Simulation summary

## Ti4PdPt3Sn4 [P-43m]
GLLB-SC results
calculated band gap: 0.95 eV

## Pb2CaI6 [P3m1]
r²SCAN+D3(BJ) results
mean electron effective mass: 0.37 electron masses

## ordered GaP0.75As0.25 [No. 38]
DFT-PBE results
remark: without LO-TO splitting
highest zone-center phonon frequency: 349 cm⁻¹

## Y3LaO6 [No. 8], [001] axis strained uniaxially by +1.6%
MACE-MPA-0 (machine-learned potential) results
volume: 14.7 Å³ per atom

## Mg3HgS3Se [Pm]
DFT-PBEsol results
volume: 24.0 Å³ per atom

## NiBrI [No. 160], +1% (0001) biaxial strain
rev-vdW-DF2 results
lattice constant a: 3.835 Å
lattice constant c: 18.23 Å
density: 5.697 g/cm³
mean distance to the nearest neighbour: 2.630 Å
shortest distance from Ni to its first shell of neighbours: 2.603 Å
longest distance from Ni to its first shell of neighbours: 2.682 Å

## AlGaInN3 [No. 156]
DFT-r2SCAN results
calculated band gap: 1.19 eV

## Zr2SrBaO6 [No. 123], -0.8% (110) biaxial strain
DFT-PBE results
hole mass (harmonic mean over directions): 1.248 m_e
energy relative to the unstrained cell: 1.961 meV/atom
mean in-plane stress, positive in tension: -2.458 GPa

## niobium phosphide [No. 109], +1% (001) biaxial strain
MACE-MPA-0 (machine-learned potential) results
volume: 15.7 Å³ per atom

## Cd4TeSe2S [No. 111]
PW91 results
bulk modulus: 46 GPa

## ReSTe, sheet
DFT-PBE results
density of states within about 0.2 eV of the Fermi level: 0.870 states/eV per atom
mean in-plane Young's modulus of the sheet: 78.56 N/m

## PtHfSi [No. 62], +1.5% (001) biaxial strain
DFT-PBEsol results
volume: 16.1 Å³ per atom
measured: unstrained PtHfSi (Pnma): volume = 15.91 Å³/atom (diffraction)

## Zn4CuEu [No. 65]
PBE+U results
lattice constant a: 12.08 Å
lattice constant b: 17.57 Å
lattice constant c: 4.243 Å

## Ag8YRb [No. 12]
DFT-PBEsol results
density of states within about 0.2 eV of the Fermi level: 0.329 states/eV per atom

## Sn2NbS5Se [No. 156]
PBE+D3(BJ) results
formation energy: -0.66 eV per atom

## Al2In2NSb3 [No. 160]
DFT-PBE results
density of states within about 0.2 eV of the Fermi level: 0.214 states/eV per atom